Computed values

| crystal | symmetry | system | experimental value | functional | remark | enthalpy of formation [eV atom⁻¹] |
|---|---|---|---|---|---|---|
| La<sub>8</sub>In<sub>6</sub>AlTl | Fmm2 | - | - | r²SCAN | doubtful: it includes the strain energy of another functional's geometry | -0.6 |
| ordered Hf<sub>0.8</sub>Ti<sub>0.2</sub>S<sub>0.8</sub>Se<sub>1.2</sub> | P3m1 | - | - | vdW-DF-cx | doubtful: it includes the strain energy of another functional's geometry | -1.5 |
| HfCu<sub>4</sub>Zn | F-43m | - | - | LDA | doubtful: it includes the strain energy of another functional's geometry | -0.2 |
| Sb<sub>2</sub>Ga<sub>2</sub>NAs<sub>3</sub> | P3m1 | - | - | GGA-PBEsol | - | 0.2 |
| K<sub>3</sub>AlF<sub>6</sub> | Fm-3m | initially in the Fm-3m phase | K3AlF6 (I41/a): formation enthalpy = -3358.1 kJ/mol | PBEsol+D3(BJ) | - | -3.3 |
| ordered Sn<sub>0.5</sub>Ge<sub>0.25</sub>Si<sub>0.25</sub>O<sub>2</sub> | I-4 | - | - | r²SCAN | - | -2.0 |
| YAuPb | P6<sub>3</sub>/mmc | - | - | rev-vdW-DF2 | doubtful: it relaxed to a cell whose proportions differ from the given one's by over 8% | -0.5 |
| ordered Ge<sub>0.375</sub>Si<sub>0.625</sub> | Fmm2 | - | - | WC | doubtful: it includes the strain energy of another functional's geometry | 0.0 |
| PbTeS<sub>4</sub> | P2/m | - | - | LDA | doubtful: it includes the strain energy of another functional's geometry | -0.1 |
| Pd2NiSn | P4/mmm | - | - | r²SCAN | - | -0.3 |
| Ba3Ag3Cd2GaGe6 | F222 | - | - | SCAN+rVV10 | doubtful: it includes the strain energy of another functional's geometry | -0.4 |
| Nb4TaC4 | I4/m | - | - | r²SCAN-L | doubtful: it includes the strain energy of another functional's geometry | -0.7 |
| GeTe | Pmma | - | GeTe (R3m): formation enthalpy = -7.8 kcal/mol (298 K) | LDA | - | 0.1 |
| Au2Ag6Bi | Immm | - | - | HSE | - | 0.0 |
| CuInSb | I4mm | - | - | MS-B86bl | doubtful: it includes the strain energy of another functional's geometry | 0.1 |
| Ni<sub>3</sub>CuAl<sub>4</sub> | P2/m | - | - | MACE-MPA-0 (machine-learned potential) | - | -0.5 |
| ordered ZnSn<sub>0.5</sub>Si<sub>0.5</sub>O<sub>3</sub> | R3 | - | - | GGA-PBEsol | - | -1.9 |
| Mn<sub>2</sub>Fe<sub>5</sub>Ni | Imm2 | - | - | GGA-PBEsol | - | 0.0 |
| Ta<sub>3</sub>C<sub>2</sub> | Cmcm | - | - | HSE | - | -0.6 |
| Y<sub>2</sub>NiGe<sub>3</sub> | P6/mmm | - | - | GGA-PBEsol | - | -0.8 |
| SnPtTe<sub>4</sub> | Imma | - | - | r²SCAN | - | -0.3 |
| PbZn<sub>4</sub>S<sub>4</sub>Te | Imm2 | - | - | LDA | doubtful: it includes the strain energy of another functional's geometry | -0.6 |
| RuCo3NiAg3 | P1 | P1 order with 40% unlike pairs | - | HSE | doubtful: it includes the strain energy of another functional's geometry | 0.2 |
| YFe | P6<sub>3</sub>/mmc | - | - | WC | - | 0.0 |
| C26H16Te2 | P21/c | - | - | r²SCAN+D3(BJ) | - | 0.0 |
| MoTiSnS<sub>6</sub> | P3m1 | - | - | r²SCAN+rVV10 | - | -0.9 |
| Co<sub>2</sub>Si<sub>3</sub> | P-4c2 | - | - | HSE | doubtful: it includes the strain energy of another functional's geometry | -0.1 |
| Ta2Nb5 | I4/mmm | - | - | PET-MAD-S 1.6 (machine-learned potential) | - | 0.0 |
| B2 MgY | Pm-3m | - | formation enthalpy = -25.2 kJ/mol (powder) | RPA@r²SCAN | - | -0.2 |
| Cu<sub>4</sub>ZrS<sub>4</sub> | I-42m | - | - | r²SCAN | - | -0.7 |
| ordered ZnSe<sub>0.375</sub>Te<sub>0.625</sub> | P3m1 | - | - | WC | doubtful: it includes the strain energy of another functional's geometry | -0.4 |
| ordered Ba<sub>1.5</sub>Ca<sub>0.5</sub>PbO<sub>4</sub> | P-3m1 | - | - | LDA | doubtful: it includes the strain energy of another functional's geometry | -2.2 |